{"compound": "BaAgBi", "space_group": "P6_3/mmc, No. 194", "method": "PET-OMAD-S (machine-learned potential)", "single-crystal elastic constant C44 [GPa]": 20.20, "Poisson's ratio ν_H in the Hill approximation": 0.239, "v_L (polycrystal) [km/s]": 2.899, "transverse sound velocity v_t of the polycrystalline aggregate [km/s]": 1.698, "Debye characteristic temperature from elastic data [K]": 176.4, "measured": "Debye temperature = 173 K (single crystal, calorimetric, low-temperature Cp/T fit with T^3 and T^5 terms)"}
{"compound": "LiNi2Sn", "space_group": "Fm-3m", "method": "DFT-PBEsol", "single-crystal elastic constant C44 [GPa]": 78.96, "Poisson's ratio ν_H in the Hill approximation": 0.388}
{"compound": "WIr2Ti", "space_group": "P4/mmm, No. 123", "method": "PET-MAD-S 1.6 (machine-learned potential)", "single-crystal elastic constant C44 [GPa]": 78.03, "Poisson's ratio ν_H in the Hill approximation": 0.326, "v_L (polycrystal) [km/s]": 4.578, "transverse sound velocity v_t of the polycrystalline aggregate [km/s]": 2.329, "Debye characteristic temperature from elastic data [K]": 315.1}
{"compound": "hexagonal nickel selenide", "method": "MACE-MPA-0 (machine-learned potential)", "single-crystal elastic constant C44 [GPa]": 21.04, "Poisson's ratio ν_H in the Hill approximation": 0.408, "v_L (polycrystal) [km/s]": 4.402, "transverse sound velocity v_t of the polycrystalline aggregate [km/s]": 1.735, "Debye characteristic temperature from elastic data [K]": 234.3}
{"compound": "CuAl", "space_group": "P6_3/mmc, No. 194", "system": "on the lattice of AgAl", "method": "DFT-PBEsol", "single-crystal elastic constant C44 [GPa]": 17.92, "Drude plasma energy ħω_p averaged over directions [eV]": 7.096, "intraband plasma energy for polarisation parallel to the basal plane [eV]": 7.285, "Drude plasma frequency for light polarized along c [eV]": 6.701, "⟨ρλ⟩ (orientational average) [10⁻¹⁶ Ω m²]": 9.813, "resistivity–mean free path product in the basal plane [10⁻¹⁶ Ω m²]": 9.193}
{"compound": "rock-salt lithium hydride", "method": "DFT-PBEsol", "single-crystal elastic constant C44 [GPa]": 48.33, "Poisson's ratio ν_H in the Hill approximation": 0.069, "v_L (polycrystal) [km/s]": 10.75, "transverse sound velocity v_t of the polycrystalline aggregate [km/s]": 7.314, "Debye characteristic temperature from elastic data [K]": 1193, "measured": "C44 = 46.04 GPa (single crystal, 298 K, natural Li isotopes, adiabatic), Poisson's ratio = 0.08 (polycrystal, 298 K, 7Li isotope, ultrasound), longitudinal speed of sound = 10.15 km/s (polycrystal, 298 K, 7Li isotope, Voigt average of single-crystal constants, ultrasound), transverse speed of sound = 6.7 km/s (polycrystal, 298 K, 7Li isotope, shock waves), Debye temperature = 1135 K (from elastic constants, from ultrasonic elastic constants)"}
{"compound": "TaTiMo", "space_group": "I4mm, No. 107", "method": "DFT-PBEsol", "single-crystal elastic constant C44 [GPa]": -6.95, "Drude plasma energy ħω_p averaged over directions [eV]": 5.525, "intraband plasma energy for polarisation parallel to the basal plane [eV]": 6.161, "Drude plasma frequency for light polarized along c [eV]": 3.957, "⟨ρλ⟩ (orientational average) [10⁻¹⁶ Ω m²]": 6.283, "resistivity–mean free path product in the basal plane [10⁻¹⁶ Ω m²]": 5.138}
{"compound": "TiAl2Ru3", "space_group": "P4/mmm", "method": "PET-OMAD-S (machine-learned potential)", "single-crystal elastic constant C44 [GPa]": 98.13, "Poisson's ratio ν_H in the Hill approximation": 0.288, "v_L (polycrystal) [km/s]": 6.379, "transverse sound velocity v_t of the polycrystalline aggregate [km/s]": 3.482, "Debye characteristic temperature from elastic data [K]": 486.1}
{"compound": "YCuAs2", "space_group": "P4/nmm", "method": "PET-OMAD-S (machine-learned potential)", "single-crystal elastic constant C44 [GPa]": 28.91, "Poisson's ratio ν_H in the Hill approximation": 0.306, "v_L (polycrystal) [km/s]": 4.649, "transverse sound velocity v_t of the polycrystalline aggregate [km/s]": 2.457, "Debye characteristic temperature from elastic data [K]": 311.4, "measured": "Debye temperature = 265 K (polycrystal, calorimetric, heat-pulse calorimetry)"}
{"compound": "NiAs-type platinum monobismuthide", "space_group": "P6_3/mmc, No. 194", "method": "PET-OMAD-S (machine-learned potential)", "single-crystal elastic constant C44 [GPa]": 30.40, "Poisson's ratio ν_H in the Hill approximation": 0.371, "v_L (polycrystal) [km/s]": 3.197, "transverse sound velocity v_t of the polycrystalline aggregate [km/s]": 1.449, "Debye characteristic temperature from elastic data [K]": 172.1, "measured": "Debye temperature = 158 K (from the low-temperature heat capacity, on a single crystal)"}
{"compound": "Ga3N2As", "space_group": "I-4m2, No. 119", "method": "PET-OMAD-S (machine-learned potential)", "single-crystal elastic constant C44 [GPa]": 77.70, "Poisson's ratio ν_H in the Hill approximation": 0.316, "empirically estimated Vickers hardness [GPa]": 7.812, "v_L (polycrystal) [km/s]": 5.686, "transverse sound velocity v_t of the polycrystalline aggregate [km/s]": 2.951, "Debye characteristic temperature from elastic data [K]": 402.9}
{"compound": "full-Heusler HfNi2Sn", "space_group": "Fm-3m", "method": "DFT-PBEsol", "single-crystal elastic constant C44 [GPa]": 83.24, "Poisson's ratio ν_H in the Hill approximation": 0.355, "v_L (polycrystal) [km/s]": 4.607, "transverse sound velocity v_t of the polycrystalline aggregate [km/s]": 2.183, "Debye characteristic temperature from elastic data [K]": 297.6, "measured": "Debye temperature = 280 K (Heusler)"}
{"compound": "ZrCoP", "space_group": "F-43m, No. 216", "method": "DFT (LDA)", "single-crystal elastic constant C44 [GPa]": 84.06, "Poisson's ratio ν_H in the Hill approximation": 0.291, "v_L (polycrystal) [km/s]": 6.781, "transverse sound velocity v_t of the polycrystalline aggregate [km/s]": 3.682, "Debye characteristic temperature from elastic data [K]": 500.2}
{"compound": "LiBeSb", "space_group": "P4/nmm, No. 129", "method": "PET-OMat-S (machine-learned potential)", "single-crystal elastic constant C44 [GPa]": 20.34, "Poisson's ratio ν_H in the Hill approximation": 0.293, "v_L (polycrystal) [km/s]": 3.833, "transverse sound velocity v_t of the polycrystalline aggregate [km/s]": 2.074, "Debye characteristic temperature from elastic data [K]": 263.1}
{"compound": "LuBi2O4Br", "space_group": "P4/mmm, No. 123", "method": "PET-OMAD-S (machine-learned potential)", "single-crystal elastic constant C44 [GPa]": 26.47, "Poisson's ratio ν_H in the Hill approximation": 0.257, "v_L (polycrystal) [km/s]": 3.950, "transverse sound velocity v_t of the polycrystalline aggregate [km/s]": 2.259, "Debye characteristic temperature from elastic data [K]": 291.2}
{"compound": "fcc Ir", "space_group": "Fm-3m", "method": "DFT-r2SCAN", "single-crystal elastic constant C44 [GPa]": 277.0, "Drude plasma energy ħω_p averaged over directions [eV]": 10.79, "⟨ρλ⟩ (orientational average) [10⁻¹⁶ Ω m²]": 3.733, "Poisson's ratio ν_H in the Hill approximation": 0.239, "v_L (polycrystal) [km/s]": 5.572, "transverse sound velocity v_t of the polycrystalline aggregate [km/s]": 3.263, "measured": "C44 = 262 GPa (fcc), Poisson's ratio = 0.26 (fcc, 293 K), longitudinal speed of sound = 5.38 km/s (298 K), transverse speed of sound = 3.29 km/s (polycrystal); Ir (Fm-3m): product of resistivity and mean free path = 3.8 10⁻¹⁶ Ω m² (film, 295 K, by Fuchs' model, Fuchs-Sondheimer fit of resistivity against thickness)"}
{"compound": "sodium", "space_group": "Im-3m, No. 229", "system": "at 8 GPa", "method": "DFT-PBEsol", "single-crystal elastic constant C44 [GPa]": 12.87, "Poisson's ratio ν_H in the Hill approximation": 0.411, "measured": "Na (Im-3m) at ambient pressure: C44 = 4 GPa (single crystal); Na (bcc, Im-3m) at ambient pressure: Poisson's ratio = 0.32 (polycrystal, derived from measured elastic moduli)"}
{"compound": "Sn2Si", "space_group": "I4_1/amd, No. 141", "method": "PET-OMAD-S (machine-learned potential)", "single-crystal elastic constant C44 [GPa]": 15.30, "highest zone-center phonon frequency of the computed cell [1/cm]": 227.2, "mixing energy relative to Sn and Si in the I41/amd structure [meV per atom]": 102.2, "Poisson's ratio ν_H in the Hill approximation": 0.333, "v_L (polycrystal) [km/s]": 3.902, "transverse sound velocity v_t of the polycrystalline aggregate [km/s]": 1.953}
{"compound": "TiNb2CN2", "space_group": "I4/mmm", "method": "PET-MAD-S 1.6 (machine-learned potential)", "single-crystal elastic constant C44 [GPa]": 100.1, "Poisson's ratio ν_H in the Hill approximation": 0.279, "v_L (polycrystal) [km/s]": 7.641, "transverse sound velocity v_t of the polycrystalline aggregate [km/s]": 4.232, "Debye characteristic temperature from elastic data [K]": 637.3}
{"compound": "TiHfCO", "space_group": "P4/mmm, No. 123", "method": "SevenNet-0 (machine-learned potential)", "single-crystal elastic constant C44 [GPa]": 68.28, "Poisson's ratio ν_H in the Hill approximation": 0.324, "v_L (polycrystal) [km/s]": 6.218, "transverse sound velocity v_t of the polycrystalline aggregate [km/s]": 3.175, "Debye characteristic temperature from elastic data [K]": 473.4}
{"compound": "antifluorite lithium selenide", "space_group": "Fm-3m, No. 225", "method": "DFT-PBEsol", "single-crystal elastic constant C44 [GPa]": 28.62, "Poisson's ratio ν_H in the Hill approximation": 0.196, "v_L (polycrystal) [km/s]": 4.935, "transverse sound velocity v_t of the polycrystalline aggregate [km/s]": 3.034, "Debye characteristic temperature from elastic data [K]": 384.3}
{"compound": "TiNi2Sn", "space_group": "Fm-3m, No. 225", "system": "at 6 GPa", "method": "DFT-PBEsol", "single-crystal elastic constant C44 [GPa]": 91.41, "Poisson's ratio ν_H in the Hill approximation": 0.389}
{"compound": "Y2InN3", "space_group": "P-3m1", "method": "PET-OMat-S (machine-learned potential)", "single-crystal elastic constant C44 [GPa]": 73.91, "Poisson's ratio ν_H in the Hill approximation": 0.264, "v_L (polycrystal) [km/s]": 6.364, "transverse sound velocity v_t of the polycrystalline aggregate [km/s]": 3.605, "Debye characteristic temperature from elastic data [K]": 493.6}
{"compound": "Cd2ZnTe3", "space_group": "I-4m2, No. 119", "method": "PET-OMAD-S (machine-learned potential)", "single-crystal elastic constant C44 [GPa]": 23.20, "Poisson's ratio ν_H in the Hill approximation": 0.327, "v_L (polycrystal) [km/s]": 3.345, "transverse sound velocity v_t of the polycrystalline aggregate [km/s]": 1.696, "Debye characteristic temperature from elastic data [K]": 178.1}